Calculated properties

DFT (r2SCAN) predicts that Cu7Au6 [#166] has a ΔEf of 0.00 eV atom⁻¹. DFT (r2SCAN) gives Ca3Pd2Zn2P4 [#164] a ΔEf of -0.99 eV atom⁻¹. HSEsol predicts that LiAg7Mg16Al8Te32 [#121] has a ΔEf of -0.76 eV atom⁻¹. r2SCAN+rVV10 predicts that Sr3Sc4O9 [#146] has a ΔEf of -3.58 eV atom⁻¹. r2SCAN+rVV10 gives Al8As7N [#216] a ΔEf of -0.58 eV atom⁻¹. r2SCAN+rVV10 gives HgCdTeSe [#160] a ΔEf of -0.41 eV atom⁻¹. DFT (r2SCAN) predicts that Zr2Nb2Rh [#139] has a ΔEf of -0.36 eV atom⁻¹. DFT (r2SCAN) gives Y5CuSe4 [#12] a ΔEf of -1.69 eV atom⁻¹. DFT (r2SCAN) gives B1 yttrium monoarsenide a ΔEf of -1.82 eV atom⁻¹. In experiments on it, the formation enthalpy is -324 kJ/mol (298 K, thermochemical tables). DFT (r2SCAN) gives L11 PtCu a ΔEf of -0.18 eV atom⁻¹. DFT (r2SCAN) predicts that Hf3AuN [#63] has a ΔEf of -1.12 eV atom⁻¹. DFT (r2SCAN) predicts that Ti53InC27N27 [#1] has a ΔEf of -1.44 eV atom⁻¹. DFT (r2SCAN) gives YAlC [#63] a ΔEf of -0.33 eV atom⁻¹. DFT (r2SCAN) gives Li4Ag4In [#139] a ΔEf of -0.20 eV atom⁻¹. r2SCANh gives YZn8In7Al8O32 [#12] a ΔEf of -2.36 eV atom⁻¹. hybrid DFT (HSE06) predicts that Cd3Se2S [#9] has a ΔEf of -0.76 eV atom⁻¹. r2SCAN+U+rVV10 gives CuCrO2 (copper(I) chromite) [#166] a ΔEf of -1.76 eV atom⁻¹. In experiments on it, the formation enthalpy is -670.8 kJ/mol, or -1.738 eV/atom (delafossite 3R, powder, 298 K, third-law analysis of literature emf data with measured heat capacity). r2SCAN+rVV10 gives Sb3Te2S [#164] a ΔEf of -0.15 eV atom⁻¹. DFT (r2SCAN) gives TaRuP [#62] a ΔEf of -0.85 eV atom⁻¹. r2SCANh gives YNbN2 [#194] a ΔEf of -1.67 eV atom⁻¹. hybrid DFT (HSE06) predicts that BaCu2SnS4 (barium copper tin sulfide) [#152] has a ΔEf of -0.96 eV atom⁻¹. DFT (r2SCAN) gives LiCu2SbS4 [#121] a ΔEf of -0.54 eV atom⁻¹. r2SCAN+rVV10 gives NbTeS [R3m] a ΔEf of -0.88 eV atom⁻¹. r2SCAN+U predicts that HfV3O9 [#9] has a ΔEf of -2.69 eV atom⁻¹. DFT (r2SCAN) predicts that Gd3Ni7B2 [#194] has a ΔEf of -0.44 eV atom⁻¹. DFT (r2SCAN) predicts that MgCd2Se2S [#36] has a ΔEf of -1.03 eV atom⁻¹. r2SCAN+rVV10 gives titanite-type CaSi2O5 a ΔEf of -3.19 eV atom⁻¹. As measured, CaSi2O5 (P-1) has a formation enthalpy of -2483 kJ/mol (by high-temperature oxide melt calorimetry). DFT (r2SCAN) gives ZrTiSb [#139] a ΔEf of -0.73 eV atom⁻¹. DFT (r2SCAN) gives YWN3 [C2/c] a ΔEf of -1.21 eV atom⁻¹. DFT (r2SCAN) gives Y2Rh12Si7 [P-3] a ΔEf of -1.02 eV atom⁻¹. r2SCAN+rVV10 predicts that Cs3TlBi2 [#72] has a ΔEf of -0.45 eV atom⁻¹. r2SCAN+rVV10 predicts that Ag2CdSnTe3S [#1] has a ΔEf of -0.27 eV atom⁻¹.